| Compound | Symmetry | Case | Functional | Remark | Calculated min. direct gap [eV] | measured |
|---|---|---|---|---|---|---|
| Ba2SbPO6 | Fm-3m | - | DFT (PBE) | - | 2.546 | - |
| Ge2Ga2O5 | P-3m1 | - | HSE06@PBE | - | 1.717 | - |
| rhombohedral Ga4AlP4As | R3m, #160 | - | DFT-LDA | - | 1.327 | - |
| tetragonal K3TaO8 | I-42m, #121 | ε_biax = +1.6% in the (001) plane, all other strains zero | DFT (PBEsol) | - | 3.300 | - |
| rock salt CaS | - | +1.2% isotropic strain within the (111) plane | mBJ | doubtful | 0.276 | unstrained CaS (NaCl type, Fm-3m): smallest direct gap 5.34 eV (single crystal, 2 K, direct gap at X point) |
| Au2SiS3 | Cc | - | HSE06@PBE | - | 2.214 | - |
| α-quartz SiO2 | P3121 | +1.5% biaxial strain in the (0001) plane, other dimensions held | HSE06+D3(BJ) | - | 7.656 | unstrained SiO2 (P42/mnm): optical gap 8.75 eV (single crystal, 290 K, optical absorption threshold) |
| trigonal ordered Al0.5Ga0.5N | P3m1, #156 | - | DFT (PBE) | - | 2.863 | - |
| hexagonal Sc2O2S | P63/mmc, #194 | [1-100] axis strained uniaxially by +0.5% | DFT (PBEsol) | - | 2.642 | - |
| trigonal MgZn2SSe2 | P3m1, #156 | cell parameters taken from CdZn2SSe2 | DFT (PBEsol) | - | 1.507 | - |
| trigonal ordered MgS0.5Se0.5 | P3m1, #156 | - | GW (G0W0 from PBE) | - | 4.333 | - |
| rhombohedral GeSb2S4 | R3m, #160 | +1% axial strain along [0001] at fixed cross-section | rVV10 | - | 0.232 | - |
| orthorhombic TiSiO4 | Cmmm, #65 | [100] axis strained uniaxially by -2.25% | GW (G0W0 from PBE) | - | 2.738 | - |
| layered hexagonal AlN | - | initial symmetry P63/mmc | DFT-LDA | - | 3.277 | AlN (F-43m): smallest direct gap 5.93 eV (film, spectroscopic ellipsometry) |
| VReS4 | - | 2D form | AM05 | - | 1.441 | - |
| GeZnSSe | P-6m2 | at 3 GPa | HSE06@PBE | - | 0.952 | - |
| trigonal CuBiSbCl | P3m1, #156 | - | PBE+D3(BJ) | - | 0.677 | - |
| CaSnO2 | - | 2D form, in-plane strain: +1.6%, biaxial | HSE06@PBE | - | 2.720 | - |
| hexagonal Tl3ClBr2 | P-6m2, #187 | - | HSE06@PBE | - | 2.383 | - |
| orthorhombic Al2AsPO8 | P222, #16 | -2.4% isotropic strain within the (100) plane | PBE0@PBE | - | 6.405 | - |
| LaYAl2O6 | I-42m | -2% biaxial strain in the (001) plane | HSE06@PBE | - | 5.244 | - |
| ScSbSeTe2 | - | 2D form | RPBE | - | 1.067 | - |
| BiSb3Sn4O14 | R-3m | - | DFT (PBE) | - | 2.204 | - |
| PtS2 | - | 2D form, in-plane strain: +1%, biaxial | hybrid DFT (HSE06) | - | 2.695 | - |
| tetragonal GeF2 | P42/mnm, #136 | - | HSE06@PBE | - | 4.210 | - |
| hexagonal BeLa2Sb2S | P-6m2, #187 | cell parameters taken from BeLa2Sb2Se | hybrid DFT (HSE06) | - | 1.268 | - |
| tetragonal Pb2ZnF6 | I4/mmm, #139 | external pressure of 2.5 GPa | HSE06@PBE | - | 6.239 | - |
| monoclinic SiSe2 | P21/c, #14 | - | hybrid DFT (HSE06) | - | 3.127 | - |
| zinc blende GaP | F-43m, #216 | ε_biax = +2% in the (110) plane, all other strains zero | revPBE | - | 1.570 | unstrained GaP (zincblende, F-43m): smallest direct gap 2.78 eV (300 K, at zone centre) |
| Sb4SeTe5 | Cm | at 1 GPa | HSEsol | - | 0.354 | - |
| zinc-blende GaN | F-43m | +2.4% biaxial strain in the (110) plane | GLLB-SC | - | 2.457 | unstrained GaN (zincblende, F-43m): band gap 3.3 eV (0 K) |
| cubic Sr2HfSiO6 | Fm-3m, #225 | - | WC | - | 4.267 | - |